Computed values

Measurements on Ba2 Eu1 O6 Sb1 (Fm-3m) find a = 8.489 Å.
Task: estimate the r2SCAN+rVV10 result for cubic Ba2 Eu1 O6 Sb1 (Fm-3m, cubic).
Answer: unit-cell edge length a 8.485 Å

Experiment gives Ce1 Rh3 (Pm-3m) a = 4.037 Å (Cu3Au type).
Q: What does revTPSS give for cubic Ce1 Rh3 (Pm-3m, cubic)?
A: The unit-cell edge length a is 4.005 Å.

Measurements on CuAl2O4 (Fd-3m) find a = 8.079 Å (spinel, single crystal, synthetic, single-crystal XRD).
Task: estimate the rev-vdW-DF2 result for cubic CuAl2O4 (copper aluminate) (Fd-3m, cubic).
Answer: unit-cell edge length a 8.125 Å

In the lab, Gd5 Si3 (P63/mcm) shows a = 8.51, c = 6.39 Å (Mn5Si3 type).
Task: estimate the HSE06+D3 result for hexagonal Gd5 Si3 (P63/mcm, hexagonal).
Answer: unit-cell edge length a 8.481 Å and c-axis length 6.200 Å

Measurements on TlBiS2 (R-3m) find a = 4.104, c = 21.93 Å (X-ray diffraction).
Task: estimate the DFT-r2SCAN result for rhombohedral TlBiS2 (thallium bismuth sulfide) (R-3m, rhombohedral).
Answer: unit-cell edge length a 4.121 Å and c-axis length 22.289 Å

As measured, Os (P63/mmc) has a = 2.734, c = 4.32 Å (299 K).
Q: What does r2SCAN+rVV10 give for hexagonal close-packed osmium?
A: The unit-cell edge length a is 2.731 Å and the c-axis length is 4.308 Å.

Measurements on Mn1 Ni1 (P4/mmm) find a = 2.61, c = 3.49 Å (diffraction).
Q: What does vdW-DF-cx give for tetragonal Mn1 Ni1 (P4/mmm, tetragonal)?
A: The unit-cell edge length a is 2.509 Å and the c-axis length is 3.552 Å.

Q: What does DFT-PBE give for L21 Ru2HfSn?
A: The unit-cell edge length a is 6.445 Å.

In experiments on CdFe2O4 (Fd-3m), a = 8.69 Å (cF56).
Q: What does DFT-r2SCAN give for spinel cadmium ferrite (Fd-3m, cubic)?
A: The unit-cell edge length a is 8.713 Å.

When Nd2Te3 (Pnma) is measured, a = 12.186, b = 4.387, c = 11.869 Å (153 K, diffraction, on the paper's own axes).
Q: What does LAK give for orthorhombic Nd2Te3 (neodymium(III) telluride) (Pnma, orthorhombic)?
A: The unit-cell edge length a is 12.547 Å, the lattice parameter b is 4.504 Å and the c-axis length is 12.352 Å.

As measured, BaB6 (Pm-3m) has a = 4.28 Å (CaB6 type, X-ray diffraction).
Q: What does RPBE give for cubic BaB6 (barium hexaboride) (Pm-3m, cubic)?
A: The unit-cell edge length a is 4.299 Å.

When LiNO3 (R-3c) is measured, a = 4.692, c = 15.22 Å.
Task: estimate the DFT-PBE result for LiNO3 (R-3c).
Answer: unit-cell edge length a 4.754 Å and c-axis length 15.431 Å

In the lab, ScN (Fm-3m) shows a = 4.502 Å (rocksalt).
Task: estimate the SCAN result for rocksalt scandium nitride (Fm-3m, cubic).
Answer: unit-cell edge length a 4.492 Å

In experiments on TaCo2 (Fd-3m), a = 6.72 Å (MgCu2 type (C15)).
Q: What does revTPSS give for cubic Laves phase TaCo2?
A: The unit-cell edge length a is 6.641 Å.

As measured, UAl3 (Pm-3m) has a = 4.287 Å (cubic).
Q: What does optB86b-vdW give for AuCu3-type uranium trialuminide?
A: The unit-cell edge length a is 4.260 Å.

Measurements on Mn2B (I4/mcm) find a = 5.15, c = 4.21 Å (CuAl2 type (C16)).
Task: estimate the DFT-PBEsol result for tetragonal Mn2B (I4/mcm).
Answer: unit-cell edge length a 5.011 Å and c-axis length 4.072 Å